Computed values

Calculations on Ti3GeO8 (Immm) with HSE06 with spin-orbit coupling where it matters, at 300 K yield a density-of-states mass of the electrons in HSE06 of 1.41 mₑ. With optB86b-vdW, we obtain for In3Se4 (R-3m) a net moment of 0.0 μB per atom. Calculations on a (010) slab of Zr5Rh2In4 (Pbam) with r2SCAN meta-GGA yield a surface energy of 1.7 J/m². Calculations on CaTaN2 (R-3m) with r2SCAN meta-GGA yield a net moment of 0.0 μB per atom. With r2SCAN+rVV10, we obtain for the (100) surface of NbPt3 (Pmmn) a work function of 5.1 eV. Calculations on a (01-13) slab of Nb2C (niobium subcarbide) (P-3m1) with r2SCAN+rVV10 yield a work function of 3.9 eV. With r2SCAN+U+rVV10, we obtain for ZrSiO3 (R-3) a shear modulus of 52 GPa and a Young's modulus of 135 GPa. Experiment gives SrZnO2 (Pnma) a volume of 13.90 Å³/atom (diffraction). With HSE06 hybrid DFT, we obtain for SrZnO2 (strontium zincate) (P3121) a volume of 15 Å³ per atom. With r2SCANh, we obtain for Ge2Te3 (P-3) a volume of 40 Å³ per atom. Calculations on a (010) slab of Cs3AgSn4 (Pmmn) with r2SCAN+rVV10 yield a surface energy of 0.3 J/m². With r2SCAN+U, we obtain for BaYb2CoO5 (Pnma) (remark: the magnetic order is undecided) a net moment of 0.3 μB per atom. Calculations on CrSeBr (chromium selenide bromide) (Pmmn) with r2SCAN+rVV10 yield a volume of 24 Å³ per atom. Calculations on YRu2P2 (I4/mmm) with r2SCAN meta-GGA yield a net moment of 0.0 μB per atom. With DD-RSH-CAM with spin-orbit coupling, we obtain for ilmenite-type lithium metaarsenate (R-3) a computed excess of the least direct gap over the band gap by DD-RSH-CAM of 0.18 eV. Calculations on RbCrF4 (Pbcm) with r2SCAN+U yield a volume of 15 Å³ per atom. Calculations on Pt2Ge3 (Pnma) with r2SCAN meta-GGA yield an elongation of the equilibrium shape of 1, a flatness of the equilibrium shape of 1.03, a share of the equilibrium shape on its main form of face of 20.3 %, a mean surface energy of the equilibrium shape of 1.15 J/m², a formation energy of a 5 nm particle of -0.249 eV per atom and a sphericity of the equilibrium shape of 0.95.